Compound  Space group  System  Theory  Result  experiment
InGa2Al2N5  R3m  uniaxial [1-100] strain of +1.5%  DFT-PBEsol  V/N 11.9 Å³/atom  -
CoAl  P-6m2  -  DFT-PBE  V/N 12.3 Å³/atom  -
WTiTe4  P-6m2  -  optB88-vdW  electronic density of states near the Fermi level (within about 0.2 eV) 0.263 states/eV per atom  -
Zr3Fe4Sb2  P-62m  -  MACE-MPA-0 (machine-learned potential)  shear modulus (VRH average) 53.34 GPa; Young's modulus (Voigt–Reuss–Hill average) 138.6 GPa; stiffness matrix element C11 169.7 GPa; stiffness matrix element C12 74.57 GPa; stiffness matrix element C13 92.39 GPa; stiffness matrix element C33 178.0 GPa  -
BiCrO3  R32  -1% uniaxial strain along [0001]  PBE+U  highest spin moment of any atom 2.947 Bohr magnetons  unstrained BiCrO3 (C2/c): ordered moment = 2.55 μB (for Cr, by neutron diffraction)
SnSb  P6/mmm  at 1.5 GPa  DFT (LDA)  electronic density of states near the Fermi level (within about 0.2 eV) 0.484 states/eV per atom; average Fermi velocity 14.02 10⁵ m/s  -
GeSi3C3Sn  P3m1  at 4 GPa  WC  calculated electronic band gap 0.00 eV  -
Mg2Cd3O5  Imm2  -  DFT-PBEsol  V/N 14.4 Å³/atom  -